First-principles data

At the DFT (PBEsol) level, the (100) surface plane of Ti$_3$CN$_2$ (space group P4/nmm) (4.5 Å thick film) shows a computed E$_{gap}$ of 0.00 eV.

At the optPBE-vdW level, Sc$_4$Pd$_2$NiZn (space group R$\bar{3}$m) shows a computed E$_{gap}$ of 0.00 eV.

At the DFT-LDA level, Li2PdBr6 (space group P-31m) shows a computed E$_{gap}$ of 1.07 eV.

At the sX-LDA level, magnesium indium telluride (MgIn$_2$Te$_4$) (space group Ama2) shows a computed E$_{gap}$ of 0.93 eV.

At the HSE06 hybrid DFT level, the (100) surface of Ta3V2C5 (space group C2/m) (8.9 Å film) shows a computed E$_{gap}$ of 0.00 eV.

At the HSE06 hybrid DFT level, MgCr$_5$Te$_6$Se$_2$ (space group R3m) shows a computed E$_{gap}$ of 0.00 eV.

According to HISS, the (010) surface plane of Cd$_5$SeTe$_4$ (space group Imm2) (11.3 Å thick film) has a computed E$_{gap}$ of 2.21 eV. Measurements on bulk Cd5SeTe4 (alloy, F-43m) find a band gap of 1.43 eV (photoluminescence).

According to r2SCAN meta-GGA, Mg$_6$In$_2$N (space group Fm$\bar{3}$m) has a computed E$_{gap}$ of 0.00 eV.

According to r2SCAN meta-GGA, hafnium dioxide (HfO$_2$) (space group Pmn2$_1$) has a computed E$_{gap}$ of 4.33 eV. Experimentally, HfO2 (phase not stated) has a band gap of 5.8 eV (approximate value).

At the vdW-DF level, the (100) surface of ScZrTe (space group P4/nmm) (12.2 Å film) shows a computed E$_{gap}$ of 0.00 eV.

According to HSE06 hybrid DFT, the (110) surface plane of HfAuIn (space group I4/mmm) (4.8 Å thick film) has a computed E$_{gap}$ of 0.00 eV.

At the HSEsol level, the (10-10) surface of Ti3Pd3Ge2Si (space group P-62m) (5.7 Å film) shows a computed E$_{gap}$ of 0.00 eV.

According to HSE06 hybrid DFT, YAgS$_2$ (space group P3m1) has a computed E$_{gap}$ of 3.19 eV.

At the HSEsol level, a film, in (100) orientation, of CoCu$_2$Al$_4$ (about 12 Å thick, orientation given in the ordered crystal's axes, with tin in place of the outermost aluminum) shows a computed E$_{gap}$ of 0.00 eV.

According to HSEsol, TiAu$_9$ (space group C2/m) has a computed E$_{gap}$ of 0.00 eV.

At the HSE12 level, a film, in (100) orientation, of Pd$_4$AgSn (about 8 Å thick, orientation given in the ordered crystal's axes, with nickel in place of the outermost palladium) shows a computed E$_{gap}$ of 0.00 eV.